Computed values

B2 rubidium iodide by MACE-MPA-0 (machine-learned potential) (remark: without LO-TO splitting) => top optical phonon 56 cm⁻¹ [measured: RbI (Fm-3m): highest zone-centre phonon = 76 cm⁻¹ (film, far-infrared transmission)]
In3ScO6 [R3, #146] by PBE (remark: without LO-TO splitting) => top optical phonon 583 cm⁻¹
Sb2SSeTe [R3m, #160], (0001)-plane biaxial strain: -0.75% by PET-MAD-S 1.6+D3(BJ) (machine-learned potential) (remark: without LO-TO splitting) => top optical phonon 213 cm⁻¹
cadmoindite (cadmium indium sulfide) by PBEsol (remark: without LO-TO splitting) => top optical phonon 351 cm⁻¹ [measured: highest zone-centre phonon = 374 cm⁻¹ (spinel, 76 K, A1g, Raman)]